Compound & Symmetry & Case & Functional & Remark & Result & expt. \\
\hline
magnesium lanthanum silicide (Mg$_{4}$LaSi$_{3}$) & P4/mmm, No. 123 & - & PET-MAD-S 1.6 (machine-learned potential) & - & bulk elastic modulus 63 GPa & - \\
PdPtAg$_{10}$ intermetallic & C2/m, No. 12 & - & MS2 & doubtful: it includes the strain energy of another functional's geometry & E$_{form}$ -0.01 eV per atom & - \\
CaC$_{2}$N$_{2}$Se$_{2}$ & C2/c, No. 15 & +2.4% uniaxial strain along [010] & optPBE-vdW & - & theoretical minimum direct energy gap 2.999 eV & - \\
strontium chromium carbide (SrCr$_{2}$C$_{2}$) & I4/mmm, No. 139 & +1% biaxial strain in the (001) plane & r²SCAN+rVV10 & - & theoretical band gap 0.00 eV & - \\
wolframite-type GaTaO4 & P2/c & +0.5% uniaxial strain along [100] & HSE06 hybrid DFT & - & theoretical minimum direct energy gap 5.378 eV & - \\
barium tantalum oxide (Ba$_{3}$Ta$_{2}$O$_{8}$) & R$\bar{3}$m, No. 166 & - & HSE06+BSE & - & refractive index n at 589 nm with electron-hole interaction 1.975 & - \\
Ir$_{2}$CuPtAl$_{4}$ intermetallic & C222, No. 21 & - & TPSS & doubtful: it includes the strain energy of another functional's geometry & E$_{form}$ -0.78 eV per atom & - \\
monoclinic V6C5 & C2/m & - & r2SCAN meta-GGA & - & N(E) within ~0.4 eV of E$_{F}$ 0.464 states/eV per atom & - \\
BaSr2Ga & P4mm & - & DFT (PBEsol) & - & N(E) within ~0.2 eV of E$_{F}$ 0.848 states/eV per atom; average v$_{F}$ 2.955 10⁵ m/s; G$_{Hill}$ 11.55 GPa; modulus of elasticity (Hill average) 28.29 GPa; elastic constant C$_{11}$ 36.09 GPa; elastic constant C$_{12}$ 8.27 GPa & - \\
ordered SrBr$_{0.25}$Cl$_{1.75}$ & P$\bar{4}$3m, No. 215 & - & PET-OMAD-S (machine-learned potential) & - & atomic volume 28.1 Å³ per atom & - \\
NiAs-type AlAs & P6$_{3}$/mmc, No. 194 & -1.2% biaxial strain in the (0001) plane & r2SCAN meta-GGA & - & a 3.716 Å; c 5.964 Å; ρ 4.746 g cm⁻³; mean nearest-neighbour distance 2.613 Å; shortest Al nearest-neighbour distance 2.613 Å; maximum first-shell bond length around aluminum 2.613 Å & unstrained AlAs (F-43m): density = 3.729 g/cm³ (300 K) \\
ordered Ta$_{0.5}$Nb$_{0.5}$WMo$_{4}$ & P$\bar{1}$, No. 2 & -1.2% biaxial strain in the (100) plane & DFT (PBEsol) & - & lowest zone-center optical phonon frequency (negative if imaginary) 131.5 cm⁻¹ & - \\
ZnMg$_{5}$S$_{2}$Te$_{4}$ & Cm, No. 8 & - & r2SCAN meta-GGA & - & direction-averaged hole mass m$_{h}$ (harmonic mean) 0.710 m_e; highest Γ-point phonon frequency of the simulation cell 335.8 cm⁻¹; energy relative to the composition-weighted average of Zn$_{3}$STe$_{2}$ and Mg$_{3}$STe$_{2}$ in their Imm2 forms 20.75 meV per atom & - \\
L12 Rh$_{3}$Ta & - & -1.2% uniaxial strain along [110] & r2SCAN meta-GGA & - & ρ 14.18 g cm⁻³; mean nearest-neighbour distance 2.699 Å; shortest Rh nearest-neighbour distance 2.699 Å; maximum first-shell bond length around rhodium 2.735 Å; mean lateral strain ε$_{lat}$ 0.292 % & - \\
niobium tungsten oxide (Nb$_{3}$WO$_{8}$) & Pm$\bar{3}$m, No. 221 & +2.4% uniaxial strain along [111] & r²SCAN+SOC & - & atomic volume 10.2 Å³ per atom & - \\
Mg$_{5}$SrN$_{2}$Sb$_{2}$ & I4/mmm, No. 139 & - & rSCAN & doubtful: it includes the strain energy of another functional's geometry & E$_{form}$ -0.76 eV per atom & - \\
Ti$_{3}$In intermetallic & Pmmn, No. 59 & - & LDA (VWN) & doubtful: it includes the strain energy of another functional's geometry & energy difference ΔE with respect to the Pm$\bar{3}$m phase 2.74 meV per atom & - \\
scandium antimonide (Sc$_{3}$Sb$_{2}$) & R$\bar{3}$m, No. 166 & on the lattice of Sc3Bi2 & r2SCAN meta-GGA & - & mean nearest-neighbour distance 2.924 Å; mean radius of the first coordination shell around the antimony site 3.105 Å & - \\
palladium germanide (Pd$_{5}$Ge) & C2/m, No. 12 & on the lattice of Ni5Ge & HSE06 hybrid DFT & - & theoretical band gap 0.00 eV & - \\
rubidium silver titanium selenide (Rb$_{2}$Ag$_{2}$TiSe$_{4}$) & C222, No. 21 & - & r2SCAN meta-GGA & - & electron band mass 0.94 m_e & - \\
CdZn2SSe2 & Cm & - & rev-vdW-DF2 & - & theoretical minimum direct energy gap 0.809 eV & - \\
cesium titanium fluoride (Cs$_{2}$TiF$_{6}$) & P$\bar{3}$m1, No. 164 & - & HSE06+BSE & - & binding energy of the lowest zero-momentum exciton 3.543 eV; lowest optically allowed excitonic transition energy 4.259 eV; refractive index n at 589 nm with electron-hole interaction 1.672 & - \\
potassium tantalum oxide (KTaO$_{3}$) & R$\bar{3}$, No. 148 & - & HSE06 hybrid DFT & - & theoretical minimum direct energy gap 5.752 eV & KTaO3 (Pm-3m): smallest direct gap = 4.35 eV (single crystal, spectroscopic ellipsometry) \\
Cs2NaInBr4 & P2/m & - & HSE06 hybrid DFT & - & E$_{form}$ -1.57 eV per atom & - \\